Simulation summary

- barium platinate [Cmcm, no. 63]: HSE06 hybrid DFT computed smallest direct gap 2.434 eV
- In$_{3}$Hg$_{2}$CdSb$_{3}$Te$_{3}$ [Cm, #8]: HSE06 hybrid DFT computed smallest direct gap 0.379 eV, hole mass (harmonic mean over directions) 0.068 m_e
- SnGe2Si5 [P-42m], +1% uniaxial strain along [001]: r2SCAN0 computed smallest direct gap 1.466 eV
- GaSb: SCAN0 computed smallest direct gap 1.414 eV [experiment: band gap = 0.81 eV (zincblende, 4 K)]
- Zn$_{3}$Cd$_{4}$S$_{6}$Se [R3m, #160], at 1 GPa: r2SCAN0 computed smallest direct gap 2.738 eV
- AlGa2N3 [Imm2]: GLLB-SC computed smallest direct gap 3.996 eV [experiment: AlGa2N3 (alloy, P63mc): band gap = 4.09 eV (film, photoluminescence peak)]
- Pb$_{3}$CdS$_{4}$ [R3m, #160], at 0.5 GPa: HSE06 hybrid DFT computed smallest direct gap 2.033 eV
- Al$_{2}$Ga$_{5}$PAs$_{6}$ [R3m, #160]: DFT (PBEsol) computed smallest direct gap 0.825 eV